## MnMg4STe4 (I-4)
hybrid DFT (HSE06) results
maximum spin magnetic moment on a single atom: 4.486 μ_B

## ZnAu5Ag4 (P2/m)
DFT (r2SCAN) results
minimum first-shell distance around Ag: 2.849 Å
maximum distance from Ag to its first-shell neighbors: 3.108 Å

## Ni2Pt2Co3Fe3 (P4mm)
DFT (PBEsol) results
formation energy: -0.04 eV atom⁻¹

## Mg3Hg2S4Se (I-4m2)
v2-sregTM results
directionally averaged hole effective mass (harmonic mean): 0.490 m0

## Sn2CdPbSe4 (I4/mmm)
SevenNet-0 (machine-learned potential) results
remark: without LO-TO splitting
top zone-centre optical mode: 129 cm⁻¹

## NiRhRu4 (P3m1)
BEEF-vdW results
cell volume per atom: 13.6 A^3/atom

## PbCa2SrTe4 (P2/m)
DFT (PBEsol) results
cell volume per atom: 33.2 A^3/atom

## C4H5NO3 (P2_12_12_1)
SevenNet-0+D3(BJ) (machine-learned potential) results
cell volume per atom: 9.1 A^3/atom
measured: volume = 9.41 Å³/atom (133 K, diffraction)

## gamma-Si3N4 (Fd-3m), +3% biaxial strain in the (111) plane
DFT (PBEsol) results
50th-percentile optical transition energy: 9.354 eV
E(ε) − E(0): 35.04 meV/atom
mean in-plane normal stress in the tension-positive convention: 21.48 GPa

## hexagonal close-packed ruthenium metal
hybrid DFT (HSE06) results
average DOS within approximately ±0.2 eV of the Fermi level: 0.577 states/eV per atom
average band velocity magnitude at E_F: 9.345 10⁵ m/s

## TaP (I41md), +2% uniaxial strain along [001]
DFT (LDA) results
cell volume per atom: 15.3 A^3/atom

## MnFe3Pb4 (R3)
DFT (LDA) results
remark: doubtful: it includes the strain energy of another functional's geometry
formation energy: 0.70 eV atom⁻¹

## MnLi2SiSe4 (I-42m)
MS2 results
average electron effective mass: 1.75 m0

## NbSnTiS6 (P-31c)
r2SCAN+rVV10 results
cell volume per atom: 21.1 A^3/atom

## NiCo5 (Cmmm), uniaxial strain ε = -0.8% along [100]
DFT (LDA) results
average DOS within approximately ±0.2 eV of the Fermi level: 1.189 states/eV per atom
spin polarisation near the Fermi level: -72.01 %
maximum spin magnetic moment on a single atom: 1.609 μ_B

## Cd4SeSPo2 (Aem2)
DFT (LDA) results
remark: doubtful: it includes the strain energy of another functional's geometry
formation energy: -0.36 eV atom⁻¹

## RuCu2O2F4 (C2/m)
DFT (PBEsol) results
cell volume per atom: 13.7 A^3/atom

## PtVNb2 (P4_2/mmc), spin polarisation off
optB86b-vdW results
average DOS within approximately ±0.4 eV of the Fermi level: 1.181 states/eV per atom

## ordered SnMgS0.5Se1.5 (P3m1)
hybrid DFT (HSE06) results
formation energy: -0.78 eV atom⁻¹

## Sc3C (R-3c)
SevenNet-l3i5 (machine-learned potential) results
elastic modulus C44: 35.25 GPa
Hill-averaged Poisson ratio: 0.309
longitudinal wave velocity of the polycrystalline aggregate: 6.333 km/s
transverse sound velocity v_t of the polycrystalline aggregate: 3.332 km/s
Debye temperature Θ_D from the average sound velocity: 414.7 K

## copper germanium selenide (Cmc2_1)
DFT (PBEsol) results
cell volume per atom: 21.3 A^3/atom
measured: Cu2GeSe3 (Cc): volume = 21.48 Å³/atom (293 K, diffraction)

## Al3Co2Fe3 (R3m), 9 GPa
DFT (PBEsol) results
cell volume per atom: 10.7 A^3/atom

## L12 TiAl3 (Pm-3m), +1.5% biaxial strain in the (001) plane
DFT (r2SCAN) results
average DOS within approximately ±0.2 eV of the Fermi level: 0.563 states/eV per atom
average band velocity magnitude at E_F: 5.318 10⁵ m/s
E(ε) − E(0): 4.891 meV/atom
mean in-plane normal stress in the tension-positive convention: 3.370 GPa

## Pt5Gd2Si2 (P4/mmm)
PBEsol+SOC results
net magnetization: 1.56 μB/atom